{"compound": "CaZnGe2O6", "space_group": "P4/mmm", "method": "PBEsol", "cell volume per atom [Å3/atom]": 10.2, "observed": "CaZnGe2O6 (C2/c): volume 12.01 Å³/atom (298 K, diffraction)"}
{"compound": "LiNaI₆O₁₆", "space_group": "P4̄, no. 81", "system": "+1.6% (100) biaxial strain", "method": "PBE", "remark": "doubtful: the cells may differ in a second way, such as a distortion that only some of them made, so their differences needn't come from the stated change", "cell volume per atom [Å3/atom]": 16.9}
{"compound": "Al₂CoRh", "space_group": "P4/mmm, no. 123", "method": "PBE", "cell volume per atom [Å3/atom]": 12.6}
{"compound": "luzonite Ga3AlAs4", "space_group": "P-43m", "method": "PBEsol", "cell volume per atom [Å3/atom]": 22.7}